cubic NbRh₇ in Fm3̄m, No. 225 was studied in PET-MAD-S 1.6 (machine-learned potential), where its atomic volume equals 14 A^3/atom. TiAl3-type Pd3In in I4/mmm (+1.5% uniaxial strain along [110]) was studied in r2SCAN, where its atomic volume equals 16 A^3/atom. Within r2SCAN, trigonal AgCuCl₆ in P312, No. 149 is found to have an atomic volume of 21 A^3/atom. monoclinic ordered Sc₀.₅In₀.₅N in Cm, No. 8 was studied in MS1, where its atomic volume equals 15 A^3/atom. monoclinic La₄N₂O₃ in C2/m, No. 12 was studied in r2SCAN, where its atomic volume equals 19 A^3/atom. Within PBEsol, Ti4GaSi in I422 is found to have an atomic volume of 16 A^3/atom. tetragonal LaMn₂AlGaGe in P4mm, No. 99 was studied in HSE06 (remark: doubtful: it relaxed to a cell whose proportions differ from the given one's by over 8%), where its atomic volume equals 22 A^3/atom. Within Tersoff (force field), hexagonal ordered Si₀.₅Ge₀.₅ in P6̄m2, No. 187 is found to have an atomic volume of 21 A^3/atom. Within PBEsol, monoclinic La₃Y₃Bi₃Te₂Se in Cm, No. 8 (pressure: 3 GPa) is found to have an atomic volume of 29 A^3/atom. tetragonal LaRuIrB₂ in I4̄m2, No. 119 was studied in PET-OMat-S (machine-learned potential), where its atomic volume equals 16 A^3/atom. orthorhombic In₅Sb₃S₃ in Pmm2, No. 25 was studied in r2SCAN, where its atomic volume equals 33 A^3/atom. Within HSE06, trigonal CaScAu₂Ga₂ in P3̄m1, No. 164 (pressure: 4 GPa) is found to have an atomic volume of 19 A^3/atom. trigonal FrLi₃S₂ in P3̄m1, No. 164 (biaxial ε_∥ = +2%, (101̄0) plane) was studied in r2SCAN+D4+SOC, where its atomic volume equals 34 A^3/atom. tetragonal PdZn₂ in P4/mmm, No. 123 was studied in rSCAN, where its atomic volume equals 17 A^3/atom. orthorhombic Rb₂Au₂SeS in Amm2, No. 38 was studied in PBEsol, where its atomic volume equals 31 A^3/atom. rhombohedral CsInS₂ in R3̄m, No. 166 was studied in MACE-MPA-0 (machine-learned potential), where its atomic volume equals 28 A^3/atom. rhombohedral WAl₅ in R32, No. 155 was studied in PBEsol, where its atomic volume equals 15 A^3/atom. Within LDA, AgCuZnSiSe4 in I-4 is found to have an atomic volume of 22 A^3/atom. wurtz-stannite Cu₂CdSiSe₄ (+3% axial strain in the [010] direction) was studied in r2SCAN, where its atomic volume equals 23 A^3/atom. cubic AlN (aluminum nitride) in Fm3̄m, No. 225 (biaxial ε_∥ = -2.4%, (001) plane) was studied in WC, where its atomic volume equals 8 A^3/atom. Experiment gives unstrained AlN (P63mc) a volume of 10.43 Å³/atom (diffraction). Within MACE-MPA-0 (machine-learned potential), orthorhombic Mn₂Co₃Al in Cmmm, No. 65 (biaxial ε_∥ = +2.25%, (100) plane) is found to have an atomic volume of 12 A^3/atom. NiLi7 in Fm-3m was studied in SevenNet-l3i5 (machine-learned potential), where its atomic volume equals 16 A^3/atom. Within MS1, tetragonal KCuF₂ in I4̄2d, No. 122 is found to have an atomic volume of 16 A^3/atom. cubic IrRhZnSn in F4̄3m, No. 216 was studied in PET-MAD-S 1.6 (machine-learned potential), where its atomic volume equals 15 A^3/atom.